Compound, Symmetry, System, Functional, Remark, Result, lab value
Hf2ZrS2Se4, P-3m1, -, r2SCAN+rVV10, -, electron effective mass m* 0.51 m_e, -
CaAs2O6, P-31m, -, r2SCAN, -, atomic volume 11.5 Å³ per atom, -
ZnBaSiGe2, I4mm, -, r2SCAN, doubtful, Drude plasma frequency for light polarized along c 2.107 eV; ρ_0 × λ (∥ c) 65.61 10⁻¹⁶ Ω m², -
Sr3N2, P-3m1, -, mBEEF, -, atomic volume 26.1 Å³ per atom, -
MoW3O12, Pm, -, optB86b-vdW, -, theoretical VBM–CBM gap 1.10 eV, -
AgPt2Y, I4/mmm, -, PBEsol, -, bulk modulus B_0 154 GPa, -
AgSbS, Pmn21, lattice fixed to that of CuSbS, PBEsol+SOC, -, density of states within about 0.2 eV of the Fermi energy 0.308 states/eV per atom, -
Sr2BN2Cl, R-3m, -, PET-OMat-S (machine-learned potential), without LO-TO splitting, highest-frequency Γ mode without LO–TO splitting 1735 cm⁻¹, -
B4N3As, P3m1, (0001) in-plane biaxial strain of +2.4%, PET-MAD-S 1.6 (machine-learned potential), -, atomic volume 7.8 Å³ per atom, -
NbAl3, Pm-3m, -, SevenNet-l3i5 (machine-learned potential), without LO-TO splitting, highest-frequency Γ mode without LO–TO splitting 282 cm⁻¹, -
SrCO3, R3m, -, r2SCAN, without LO-TO splitting, highest-frequency Γ mode without LO–TO splitting 1438 cm⁻¹, "SrCO3 (Pnma): highest zone-centre phonon = 1546 cm⁻¹ (298 K, Raman spectroscopy)"
Ag3ZnPt4La2, C222, (100) in-plane biaxial strain of +2%, TM, -, theoretical VBM–CBM gap 0.00 eV, -
Zn3BeS4, P3m1, -, HSE06, -, theoretical minimum direct band gap 3.864 eV, -
LuSbO4, Cmmm, -, LDA, -, atomic volume 12.4 Å³ per atom, -
InFeVBr6, P312, -, PBEsol, not the ground state, density of states within about 0.2 eV of the Fermi energy 1.275 states/eV per atom; spin polarization around the Fermi energy -3.54 %; G_Hill 8.61 GPa; VRH-averaged elastic modulus E 22.10 GPa; C11 44.23 GPa; C12 17.86 GPa, -
Ga2In2N3As, Cm, -, PET-OMat-S (machine-learned potential), -, G_Hill 44.07 GPa; VRH-averaged elastic modulus E 113.4 GPa; VRH Poisson's ratio 0.287; calculated Vickers hardness (empirical relation) 6.655 GPa; polycrystalline P-wave velocity 4.921 km s⁻¹; isotropic aggregate V_S 2.691 km s⁻¹, -
MnSb2O6, P-31m, -, HISS, -, maximum site-projected spin moment 4.571 μB, "MnSb2O6 (P321): ordered moment = 4.6 μB (for Mn, at 2.6 K, by neutron diffraction, on a powder)"
Ru3CoY2P4, C222, (001) in-plane biaxial strain of +1%, PBEsol+DMFT, -, theoretical VBM–CBM gap 0.00 eV, -
TiNiAg, I4mm, -, PET-OMat-S (machine-learned potential), -, wavenumber of the lowest-lying optical phonon at the Brillouin zone centre (negative if imaginary) 153.1 cm⁻¹, -
CuCaF6, R-3, (0001) in-plane biaxial strain of -0.8%, PBEsol, "doubtful: the average over energy may be far from the value at the Fermi level itself, and can even change the other way", density of states within about 0.2 eV of the Fermi energy 0.656 states/eV per atom, -
LiAu3Hf2, P4mm, -, OFR2, -, density of states within about 0.2 eV of the Fermi energy 0.531 states/eV per atom, -
BeCsBr3, Cmc21, -, HSE06, -, atomic volume 36.4 Å³ per atom, -
AlGa2Hf, I4/mmm, lattice fixed to that of TaGa2Al, r2SCAN+SOC, -, density of states within about 0.2 eV of the Fermi energy 0.252 states/eV per atom; mean Fermi velocity ⟨v_F⟩ 7.755 10⁵ m/s, -
SrGe2, R-3m, -, MACE-MPA-0 (machine-learned potential), -, enthalpy of formation -0.45 eV per atom, -